Formula  Space group  System  experiment  Method  Result
ZnTe  F-43m  -3.6% biaxial strain in the (001) plane  unstrained ZnTe (F-43m): volume 28.08 Å³/atom (diffraction)  revPBE+D3(BJ)  volume per atom 26.9 Å^3/atom
Sr2NCl  R-3m  -  -  PBE+D3  calculated smallest direct gap 1.925 eV